Calculated properties

MgPd14Pt (P4/mmm)
functional: DFT-r2SCAN
maximum atomic magnetic moment μ_max: 0.41 μ_B
magnetisation μ0M: 0.23 T
magnitude of the spin polarisation P at the Fermi energy: 49 %
energetic preference for ferromagnetism over the lowest-lying alternative ordering: 5 meV per magnetic atom

RbLi2PSe4 (I-42m, tetragonal)
functional: r2SCAN+rVV10
heat of formation: -0.95 eV/atom

Cd4SiS6 (Cc)
functional: DFT-r2SCAN
modulus of rigidity: 19 GPa
modulus of elasticity: 50 GPa

Ag24Sb7PS32 (Cm, monoclinic), (110) surface plane
functional: DFT-r2SCAN
surface energy: 0.18 J/m2

Na3AgSe2 (Ibam)
functional: DFT-r2SCAN
average volume per atom: 26.0 Å^3/atom

Cu3BSe4 (I-42m, tetragonal)
functional: DFT-r2SCAN
heat of formation: -0.22 eV/atom

hafnium tin oxide (Hf3SnO8) (P1, triclinic)
functional: DFT-r2SCAN
modulus of rigidity: 91 GPa
modulus of elasticity: 239 GPa

scandium nickel silicide (Sc2NiSi3) (Fmmm, orthorhombic), (111) surface plane
functional: DFT-r2SCAN
remark: on (111), next to Ni and Sc
r2SCAN E_act for H2_ads dissociation: 0.41 eV
dissociative adsorption barrier of gas-phase H2 (r2SCAN): 0.21 eV
energy of the H2 dissociation transition state with the r2SCAN functional: 0.21 eV

strontium tin oxide (Sr2SnO4) (P42/ncm, tetragonal)
functional: G0W0 with spin-orbit coupling
calculated band gap: 5.32 eV
measured: Sr2SnO4 (Cmce): optical gap = 4.6 eV (roughly, at an unstated temperature, by optical absorption)

CuPt-ordered GaAlAs2 (R3m, rhombohedral)
functional: the study of doping limits (r2SCAN+rVV10, against HSE06's band edges)
n-type Fermi-level pinning position below the conduction band edge: -0.258 eV
p-type Fermi level limit above Ev: -0.53 eV

beta-Al2TiO5 (Cmcm)
functional: an optimally tuned hybrid (PBE-based)
calculated Eg^dir − Eg (optimally tuned hybrid): 0.26 eV
tuned percentage of short-range HF exchange: 28.7 %
spread of the Wannier function used for tuning: 0.98 Å²

lithium chromium niobium oxide (Li24CrNb7O28) (P1, triclinic)
functional: DFT-r2SCAN
remark: the magnetic order is undecided
maximum atomic magnetic moment μ_max: 2.33 μ_B
magnetisation μ0M: 0.06 T
energetic preference for ferromagnetism over the lowest-lying alternative ordering: 0.0 meV per magnetic atom

Mn-Ga compound Mn2Ga3 (Cmmm, orthorhombic), (150) surface plane
functional: DFT-r2SCAN
surface energy: 0.99 J/m2

Mg-Pd-In compound MgPd6In (Fm-3m, cubic), neutral vacant Pd site (VPd)
functional: r2SCAN with the RPA's correction
formation energy of a neutral Pd vacancy including the random phase approximation correction: 1.48 eV

delta′-LiAl3 (Pm-3m)
functional: DFT-r2SCAN
net magnetization: 0.00 Bohr magnetons per atom

Al2SiTe (Pna21, orthorhombic), (100) surface plane
functional: DFT-r2SCAN
surface energy: 0.65 J/m2

FeSb2O6 (P42/mnm, tetragonal)
functional: DFT-r2SCAN
B0: 191 GPa

Fe-Co-Al compound Fe2CoAl (P4/nmm, tetragonal)
functional: DFT-r2SCAN
average surface energy of the equilibrium crystal shape: 2.406 J/m2
flatness of the equilibrium crystal shape: 1.02
elongation of the Wulff shape: 1
Wadell sphericity of the Wulff polyhedron: 0.97
formation energy at a particle size of 5 nm: -0.039 eV/atom

magnesium oxide (MgO), Zn atom occupying a Mg lattice site (ZnMg)
functional: the study of a defect (r2SCAN, against HSE06's band edges, with one trapped carrier's self-interaction removed)
mid-gap defect formation energy in the most favourable chemical-potential limit: 0.27 eV

lanthanum platinum iodide (LaPtI) (P-3m1, trigonal), treated as non-magnetic
functional: DFT-r2SCAN
calculated lowest direct bandgap: 1.40 eV

Ta-Nb-Tc compound TaNbTc2 (Fm-3m, cubic), (100) surface plane
functional: DFT-r2SCAN
workfunction: 3.19 eV

Ca2Pd6Sb (R-3m), (20-25) surface
functional: DFT-r2SCAN
surface energy: 1.20 J/m2

magnesium titanium nitride (Mg4TiN4) (Cmcm, orthorhombic)
functional: DFT-r2SCAN
net magnetization: 0.00 Bohr magnetons per atom

Sr7CaMn4Fe4O24 (R3m), neutral O vacancy
functional: r2SCAN+U
change in total cell magnetization due to one vacancy: 0.87 μ_B